* cadmium zinc arsenide (CdZnAs4) (F222, orthorhombic), Te substitutional on As (TeAs), sublattice concentration 1/16: rev-vdW-DF2 (remark: doubtful: it includes the strain energy of another functional's geometry) substitutional energy 0.15 eV
* yttrium niobate (YNbO4) (P2/c, monoclinic): r2SCAN volume 12.2 Å³ per atom; vs experiment: YNbO4 (C2/c): volume 12.36 Å³/atom (diffraction)
* Cd12S9Te2Se (P31m, trigonal): PET-OMat-S (machine-learned potential) Voigt–Reuss–Hill shear modulus 15.98 GPa, VRH-averaged elastic modulus E 43.13 GPa, maximum zone-centre phonon frequency ω_max of the modelled cell 274.5 cm-1, Cd4S3Se–Cd4S3Te mixing energy (P3m1 endmembers as reference) -0.367 meV per atom, polycrystalline Poisson's ratio ν (Hill average) 0.350, polycrystalline longitudinal sound velocity 3.768 km/s
* gallium aluminum arsenide (GaAl4As5) (Imm2, orthorhombic), (100) facet, thickness t = 8.0 Å: LDA E_vac − E_CBM 4.42 eV
* karrooite (magnesium dititanate) (Cmcm, orthorhombic): PBE cell length a 3.755 Å, cell parameter along the b axis 9.814 Å, unit-cell parameter c 10.12 Å, calculated density 3.564 g/cc, average nearest-neighbor distance 1.900 Å, minimum atomic pair distance r_min 1.814 Å; vs experiment: a = 3.739, b = 9.719, c = 10.016 Å (powder XRD, on the paper's own axes), density 3.66 g/cm³ (theoretical full density)
* Hf3SnSe2S6, neutral Se-on-S antisite (next to 2 Hf and 1 Sn) in a sheet, 36-atom cell: PBEsol E_vac − E_CBM 6.14 eV
* Tl4H3F, sheet: revPBE (remark: doubtful) ionisation energy 4.55 eV
* orthorhombic osmium diboride (Pmmn, orthorhombic), neutral B monovacancy (VB), B-rich limit, 24-atom supercell: r2SCAN E_f 0.95 eV
* rhombohedral boron nitride, 2D sheet, 4-layer-thick film: HSE06@PBE (remark: doubtful) ionisation energy 6.27 eV
* platinum (Pt): LDA volume 14.7 Å³ per atom; vs experiment: volume 15.08 Å³/atom (diffraction)
* HfSn2SSe5 (Cm, monoclinic): PBE+D3(BJ) volume 25.0 Å³ per atom
* PtCuAl3 (P3m1), Pd substituting for Pt, under +2% of biaxial strain in the (0001) plane, 1 in 9: PET-OMat-S (machine-learned potential) substitutional energy 0.58 eV